Computed values

Formula & Space group & Case & Theory & Remark & Result & expt. \\
\hline
moganite (SiO2) & C2/c & +1% biaxial strain in the (010) plane & r2SCAN meta-GGA & - & volume 13 Å³/atom & unstrained SiO2 (C2/c): volume 12.67 Å³/atom (298 K, diffraction) \\
LiLuSi2O6 & R-3 & - & OFR2 & - & conduction-band effective mass 0.57 m0 & - \\
Li2TlSbBr6 & R-3 & - & DFT (PBEsol) & - & lowest zone-center optical phonon frequency (negative if imaginary) 33.01 cm⁻¹; mean electronic dielectric constant ε∞ 4.392; direction-averaged n(0) 2.096 & - \\
Sc2GaAlN4 & P2/m & +2% uniaxial strain along [100], other dimensions held & HSE06 hybrid DFT & - & theoretical lowest direct band-gap energy E_dir 2.349 eV & - \\
PbGe4S2Se3 & R3m & - & DFT-LDA & doubtful: the gap is so narrow that the bands may be inverted & mh* (harmonic average over directions) 0.295 m0 & - \\
Fe2SiGe & P4/mmm & - & HSE06 hybrid DFT & - & elastic stiffness constant C33 502.5 GPa; elastic stiffness constant C44 33.63 GPa; isotropic Poisson ratio (VRH) 0.373; isotropic aggregate VP 6.548 km/s; transverse acoustic velocity vT in polycrystalline form 2.951 km/s; Debye temperature (elastic) 450.0 K & - \\
RbSrCO3F & P-6m2 & - & r2SCAN+D3(BJ) & without LO-TO splitting & top zone-centre optical mode 1449 cm⁻¹ & - \\
In5GaAs2Sb4 & C2 & +3% biaxial strain in the (001) plane & PET-OMAD-S (machine-learned potential) & - & volume 32 Å³/atom & - \\
Al4P2AsSb & Pmm2 & at 0.5 GPa & DFT (PBEsol) & - & lowest zone-center optical phonon frequency (negative if imaginary) 66.36 cm⁻¹; average lattice thermal conductivity at room temperature 28.35 W m-1 K-1; average lattice thermal conductivity of the isotopically pure crystal at room temperature 28.74 W m-1 K-1 & - \\
MoVS2Se2 & P3m1 & - & optB86b-vdW & - & density of states N(E) averaged over approximately EF ± 0.2 eV 0.309 states/eV per atom; near-EF spin polarization -36.99 %; largest local spin magnetic moment μ_spin 0.728 μ_B & - \\
SrSiN2 & Cmce & - & MS-PBEl & - & conduction-band effective mass 0.42 m0 & - \\
Pb3ZnS4 & P4/mmm & - & PET-OMat-S (machine-learned potential) & - & E_f -0.5 eV atom⁻¹ & - \\
fluorite-type AuIn2 & - & +1.6% uniaxial strain along [111] & DFT (PBEsol) & - & volume 23 Å³/atom & unstrained AuIn2 (Fm-3m): volume 22.91 Å³/atom (diffraction) \\
ScInN2 & Pmmn & - & HSE06 hybrid DFT & - & theoretical bandgap 2.9 eV & - \\
PbWF6 & R-3 & - & r2SCAN meta-GGA & - & E_f -2.4 eV atom⁻¹ & - \\
zincblende ZnO & - & -1.6% biaxial strain in the (110) plane & GLLB-SC & - & theoretical lowest direct band-gap energy E_dir 2.164 eV & unstrained ZnO (zinc blende, F-43m): band gap 3.27 eV \\
Rb2BaSrI6 & R3 & - & DD-RSH-CAM & - & theoretical bandgap 6.5 eV & - \\
ZnIn3PTe2Se2 & P1 & - & HSE06 hybrid DFT & - & average distance from Se to its 3 nearest neighbors 2.582 Å & - \\
Rh2Sn3Pb & Fmm2 & at 3 GPa & PET-MAD-S 1.6 (machine-learned potential) & - & lowest zone-center optical phonon frequency (negative if imaginary) 80.47 cm⁻¹ & - \\
Sr2NbO4 & I4/mmm & at 5 GPa & HISS & - & volume 14 Å³/atom & - \\
Sn5GeSi3C3 & Cm & - & vdW-DF3-opt1 & - & density of states N(E) averaged over approximately EF ± 0.4 eV 0.120 states/eV per atom & - \\
InAsS & P21/m & +0.8% uniaxial strain along [100] & DFT (PBEsol) & - & strain energy 0.254 meV/atom; stress along the uniaxial loading direction (positive for tension) 0.510 GPa & - \\
Ga2AlBSb4 & P-42m & - & r2SCAN meta-GGA & - & volume 26 Å³/atom & - \\
chalcopyrite CuGaSe2 & - & at 2 GPa & DFT (PBEsol) & - & G_VRH 30.68 GPa; Hill Young's modulus EH 81.62 GPa; elastic stiffness constant C11 105.5 GPa; elastic stiffness constant C12 67.66 GPa; elastic stiffness constant C13 67.46 GPa & - \\
Pb4Ta2O9 & P63/m & - & MACE-MPA-0 (machine-learned potential) & - & bulk modulus B 88 GPa & - \\
Ta6CN5 & P-6m2 & - & vdW-DF-cx & - & density of states N(E) averaged over approximately EF ± 0.4 eV 0.275 states/eV per atom & - \\
SrSiP2 & I-42d & - & r2SCAN meta-GGA & - & volume 23 Å³/atom & - \\
SnPb4S2Te3 & Cm & - & DFT (PBEsol) & without LO-TO splitting & top zone-centre optical mode 209 cm⁻¹ & - \\
Ca3GaO & Pm-3m & -1.6% biaxial strain in the (001) plane & DFT (PBEsol) & without LO-TO splitting & top zone-centre optical mode 334 cm⁻¹ & - \\
rhombohedral Bi2Te3 & R-3m & -3% uniaxial strain along [11-20] & HSE06+D3(BJ) & - & lowest zone-center optical phonon frequency (negative if imaginary) 44.05 cm⁻¹ & - \\
La2PdSi3 & C2 & - & HSEsol & - & density of states N(E) averaged over approximately EF ± 0.4 eV 0.344 states/eV per atom & - \\
Pb2GeSiSe8 & C2/m & - & DFT (PBEsol) & - & E_f -0.2 eV atom⁻¹ & - \\